sphalerite-type cadmium selenide
functional: WC
average volume per atom: 28.4 Å^3/atom
experimental value: CdSe (P63mc): volume = 28.05 Å³/atom (diffraction)

Ca2Co3Au [R-3m], +2% biaxial strain in the (10-10) plane
functional: r²SCAN
average volume per atom: 17.6 Å^3/atom

Pb4SeTe3 [P4/mmm]
functional: HISS
average volume per atom: 33.1 Å^3/atom

Nb10ReNi [I4/mmm]
functional: r2SCAN+rVV10
average volume per atom: 17.0 Å^3/atom

tetragonal Mn2CoAl [#99]
functional: r²SCAN
average volume per atom: 12.9 Å^3/atom

δ1-molybdenum mononitride
functional: MS0
average volume per atom: 10.1 Å^3/atom
experimental value: MoN (P63mc): volume = 10.01 Å³/atom (diffraction)

tetragonal Y2O2BrI [#99]
functional: SCAN+rVV10
average volume per atom: 22.0 Å^3/atom

ZnIn2O4 [Imma]
functional: PET-OMat-S (machine-learned potential)
average volume per atom: 13.2 Å^3/atom

monoclinic Cs2TlInTe2 [#6], (1,1) superlattice
functional: SevenNet-0 (machine-learned potential)
remark: doubtful: it relaxed to a cell whose proportions differ from the given one's by over 8%
average volume per atom: 50.2 Å^3/atom

tetragonal MoAu6Al [#123]
functional: r2SCAN+rVV10
remark: not the ground state
average volume per atom: 17.0 Å^3/atom

tetragonal CsCuC2 [#123]
functional: SG4
average volume per atom: 27.9 Å^3/atom

LiSe8 [C2/m]
functional: r2SCAN+D3(BJ)
average volume per atom: 25.3 Å^3/atom

Sc4BiSb3S4 [I4mm]
functional: HISS
average volume per atom: 22.7 Å^3/atom

rhombohedral Cd4Zn3S5Te2 [#160], -1% (0001) biaxial strain
functional: r2SCAN+rVV10
average volume per atom: 24.6 Å^3/atom

orthorhombic VMoIrRh [#47]
functional: PET-OMat-S (machine-learned potential)
average volume per atom: 14.3 Å^3/atom

tetragonal WCo3AlCu [#139]
functional: HSE06
remark: doubtful: it relaxed to a cell whose proportions differ from the given one's by over 8%
average volume per atom: 13.0 Å^3/atom

tetragonal BaPt2B2C [#139]
functional: LDA
average volume per atom: 13.7 Å^3/atom

hexagonal Zr4ZnInN2 [#187]
functional: r2SCAN+rVV10+SOC
average volume per atom: 16.7 Å^3/atom

monoclinic Sc4SnO8 [#12]
functional: r²SCAN
average volume per atom: 12.7 Å^3/atom

orthorhombic Ca2RhCuGa [#44], at 1 gigapascals
functional: PBEsol
average volume per atom: 19.7 Å^3/atom

rhombohedral TiSi3C4 [#160], at 16 gigapascals
functional: r²SCAN
average volume per atom: 10.3 Å^3/atom

hexagonal Pd6GeSi2 [#189]
functional: HSE06
average volume per atom: 14.3 Å^3/atom

tetragonal Ti4TaC4 [#87]
functional: PBEsol
average volume per atom: 11.2 Å^3/atom

monoclinic Sc2AsS [#12]
functional: r2SCAN-L
average volume per atom: 19.1 Å^3/atom